Simulation summary

Mo2Al3 (space group P4/m) | DFT-PBEsol | atomic volume: 15 Å3/atom
tetragonal ordered Mg0.5Zn0.5KH2F (space group I4/mmm) | r²SCAN+D4 | atomic volume: 12 Å3/atom
orthorhombic Sr3PdAs4 (space group Immm), (001) plane strained biaxially by +1.2% | DFT-HSE06 | atomic volume: 28 Å3/atom
tetragonal CaZnGeSe4 (space group I-4) | PET-MAD-S 1.6 (machine-learned potential) | atomic volume: 28 Å3/atom
Mg2OS (space group I-42d) | DFT-PBEsol | atomic volume: 16 Å3/atom
wurtzite MgTe | vdW-DF3-opt2 | atomic volume: 34 Å3/atom [measured: volume = 33.00 Å³/atom (diffraction)]
HfTi2Fe2OsAl6 (space group Cm) | MACE-MPA-0 (machine-learned potential) | atomic volume: 15 Å3/atom
trigonal SrZnAsH (space group P3m1) | LDA+U | atomic volume: 17 Å3/atom